{"formula": "AlNd2O3N", "sg": "I4mm", "xc": "hybrid DFT (HSE06)", "remark": "4f levels left out", "calculated Eg^dir [eV]": 2.09}
{"formula": "FeCaGe", "sg": "P4/nmm", "xc": "DFT (r2SCAN)", "net spin moment [μB per atom]": 0.0}
{"formula": "MnNi4O5", "sg": "C2/m", "xc": "r2SCAN+U", "ΔEf [eV/atom]": -1.4}
{"formula": "BiLaOSe2", "sg": "P-3m1", "xc": "r2SCAN+rVV10", "density [g cm⁻³]": 6.90, "energy above the lowest-energy combination of other phases [meV atom⁻¹]": 20, "cohesive energy per atom [eV/atom]": 4.93}
{"formula": "perovskite rubidium calcium hydride", "xc": "r2SCAN+rVV10", "volume [Å³/atom]": 18, "measured": "volume 18.80 Å³/atom (diffraction)"}
{"formula": "Sr2Bi2Ti2OF2", "sg": "I4/mmm", "xc": "DFT (r2SCAN)", "density [g cm⁻³]": 6.72, "energy above the lowest-energy combination of other phases [meV atom⁻¹]": -24, "cohesive energy per atom [eV/atom]": 4.82, "density of states at the Fermi energy [per eV per atom]": 0.06}
{"formula": "Ni5Sr", "sg": "Cmcm", "xc": "DFT (r2SCAN)", "net spin moment [μB per atom]": 0.5}
{"formula": "Co3Sc2Si", "sg": "P6_3/mmc", "xc": "DFT (PBE)", "density [g cm⁻³]": 6.00, "energy above the lowest-energy combination of other phases [meV atom⁻¹]": -12, "cohesive energy per atom [eV/atom]": 5.25, "density of states at the Fermi energy [per eV per atom]": 0.79}